formula  symmetry  system  theory  mean atomic volume [Å3/atom]  experiment
Al₂NP  #156  -  PBE+D3(BJ)  14.8  -
AlB2  P6/mmm  -  SevenNet-0 (machine-learned potential)  8.6  -
SnMgO2  P4mm  -  optB86b-vdW+U  17.6  -
wurtzite magnesium telluride  -  P = 4 GPa  rSCAN  30.9  MgTe (P63mc) at ambient pressure: volume 33.00 Å³/atom (diffraction)
WP  P-6m2  -  LDA  14.0  WP (Pnma): volume 14.39 Å³/atom (diffraction)
CsSrWNbO₆  #216  -  r²SCAN  13.3  -
TaNbMn₂Ru₄  #166  -1% (0001) biaxial strain  GGA-PBE  14.7  -
MgMn₃Te₄  #115  -  LDA  29.6  -
W₄S₃Se₄Te  #8  +0.8% uniaxial strain parallel to [010]  PET-OMAD-S+D3(BJ) (machine-learned potential)  18.7  -
NaCl-type barium sulfide  -  -  WC  32.0  volume 32.58 Å³/atom (diffraction)
DyYFe₂O₆  #26  -  PBE+U  11.5  -
VRuO₄  #65  -  GGA-PBEsol  10.0  -
WRuO₄  #65  -  GGA-PBEsol  10.7  -
ordered Sn₁.₅Si₀.₅C  #8  -  r²SCAN  19.5  -
Au2ZnSiSe4  I-4  -  LDA  22.8  -
GaAlO3  Cm  +1.6% biaxial strain in the (001) plane  PET-MAD-S 1.6 (machine-learned potential)  10.2  -